First-principles data

Crystal & Space group & Case & experimental value & Method & Remark & Result \\
\hline
SnSiC$_2$ & P3m1 & neutral Sn vacancy defect (site 1 of 3), 36-atom supercell, referenced to the pure elements & - & MACE-MPA-0+D3(BJ) (machine-learned potential) & - & defect formation enthalpy ΔH$_f$ 4.06 eV \\
Ir$_2$SbAsS$_2$(001) surface & P2$_1$ & 17.7 Å thick layer & - & PET-OMAD-S+D3(BJ) (machine-learned potential) & - & surface energy per unit area 1.89 J/m² \\
Sn2S3Se & Cm & sheet, 2 layers & - & rev-vdW-DF2 & - & direction-averaged hole mass m$_h$ (harmonic mean) 0.467 m_e \\
Al$_3$As$_2$Sb(11$\bar{2}$0) surface & P3m1 & 6.2 Å thick layer & - & GGA-PBEsol & - & ionization potential (IP) 5.15 eV \\
Cd$_4$Se$_3$S & P$\bar{4}$3m & - & - & HSE06@PBE & - & computed electronic band gap 1.50 eV \\
cubic Laves phase HfZn$_2$ & - & - & - & r²SCAN & - & density of electronic states g(E) within roughly 0.4 eV on either side of the Fermi level 0.867 states/eV per atom \\
RbBiO$_3$ & Pm$\bar{3}$m & - & - & GGA-PBEsol & - & volume per atom 15.5 Å³/atom \\
WZ AlAs & - & - & AlAs (zincblende, F-43m): smallest direct gap 3.02 eV (300 K, earlier measurement quoted from literature) & RPBE & - & computed min. direct gap 1.880 eV \\
TaNbWSi$_6$ & P2 & Ge incorporated on the Si sublattice (next to 1 Nb, 9 Si, 1 Ta and 3 W), substituted fraction x = 1/24 & - & r²SCAN & doubtful: it includes the strain energy of another functional's geometry & substitution energy E$_{sub}$ 0.58 eV \\
Ga2TeSe & R3m & sheet, 1 layer & - & optB88-vdW & doubtful & ionization potential (IP) 5.17 eV \\
NiSi2 & I4/mcm & neutral Si vacancy, under +0.8% of biaxial strain in the (001) plane, 24-atom cell & - & GGA-PBE & - & density of electronic states g(E) within roughly 0.4 eV on either side of the Fermi level 0.325 states/eV per atom \\
In5As3Sb2 & I-4m2 & - & - & PET-OMAD-S (machine-learned potential) & - & E$_{form}$ -0.13 eV atom⁻¹ \\
W$_3$GeSi$_5$(100) surface & Fmm2 & 6.8 Å thick layer & - & GGA-PBE & - & WF 4.33 eV \\
Y2Zr2O7 & Fd-3m & - & - & r²SCAN & - & volume per atom 13.1 Å³/atom \\
InGaAs$_2$(11$\bar{2}$0) surface & P3m1 & 8.3 Å thick layer & - & GGA-PBEsol & - & conduction band minimum below the vacuum level 3.91 eV \\
PdNi2 & P-3m1 & neutral Pd vacancy, 27-atom cell, Ni-rich & - & LDA & doubtful: it includes the strain energy of another functional's geometry & defect formation enthalpy ΔH$_f$ 2.17 eV \\